Calculations on tetragonal CoFe4V in #123 with r2SCAN yield an elastic shear modulus of 95 GPa and a modulus of elasticity in tension of 240 GPa.
With r2SCAN, we obtain for orthorhombic V3C in #63 a degree of elongation of the equilibrium particle shape of 1.01, a flatness of the equilibrium crystal shape of 1.213, a percentage of total facet area from the dominant form in the equilibrium morphology of 15 %, a weighted surface energy of the Wulff shape of 3.02 J/m^2, an E_f of a 5 nm nanoparticle of -0.148 eV atom⁻¹ and a Wadell sphericity of the Wulff polyhedron of 0.96.
Calculations on SrCdSb in C2/m with r²SCAN+rVV10 yield an average volume per atom of 32.1 Å^3/atom.
With r²SCAN+rVV10, we obtain for the trigonal Ti5PtBa6O18(10-10) surface in #156 (remark: about 1.7 eV more on a face of like energy) a χ (semilocal DFT) of 1.77 eV and a semilocal ionization energy of 4.04 eV.
With r2SCAN, we obtain for the (010) surface of LiNbO3 in Pnma a γ_surf of 0.71 J/m^2.
Calculations on the hexagonal AlTa2ZrC2(10-10) surface in #194 with r2SCAN yield an E_ads(H) from r2SCAN of -0.652 eV.
Calculations on Tl on Ge's site in SnGe4Te4Se in R3m with the study of a defect (r²SCAN, against HSE06's band edges) yield an E_f(defect) at E_F = (E_V + E_C)/2 for the most favorable chemical potentials of -0.06 eV.
Calculations on rhombohedral Zr8C4N3 in #166 with r2SCAN yield an enthalpy of formation of -1.38 eV atom⁻¹.
Calculations on the orthorhombic CdNi2Tb2(010) surface in #65 with r2SCAN yield an E_ads(F) from r2SCAN of -2.697 eV.
With r2SCAN, we obtain for Mg2Mn2Nb2O9 in P-3c1 a maximum magnetic moment on an individual atom of 4.10 Bohr magnetons, a saturation magnetisation μ_0M_s of 0.00 T and an energy of the lowest non-ferromagnetic order relative to the ferromagnetic state of -47 meV per magnetic atom.
With r²SCAN+rVV10, we obtain for hexagonal Cu2Rh3La in #191 a mass density of 9.75 g/cm^3, a formation energy with respect to competing phases of 27 meV/atom, a cohesion energy of 5.33 eV atom⁻¹ and a Fermi-level density of states of 0.71 per eV per atom.
Calculations on rhombohedral Bi2GeTe4 in #166 with r2SCAN yield an average volume per atom of 33.6 Å^3/atom. Measurements on it find a volume of 29.61 Å³/atom (diffraction).
Calculations on monoclinic Sc5AgS8 in #12 with G0W0 from r²SCAN (with r²SCAN's spin-orbit coupling added) yield a calculated minimum direct band gap (G0W0+SOC) of 2.17 eV and a calculated G0W0+SOC direct–fundamental gap difference of 0.53 eV.
Calculations on orthorhombic Rh6NbMg5 in #65 with r2SCAN yield an enthalpy of formation of -0.60 eV atom⁻¹.
With LDA, we obtain for tetragonal ZrY4N5 in #87 a mass density of 6.42 g/cm^3, a formation energy with respect to competing phases of 8 meV/atom and a Fermi-level density of states of 0.14 per eV per atom.
Calculations on tetragonal Be2TeSe in #122 with an optimally tuned hybrid (PBE-based, with a spin-orbit correction) yield a calculated E_g,dir − E_g,fund (OT hybrid functional) of 0.00 eV.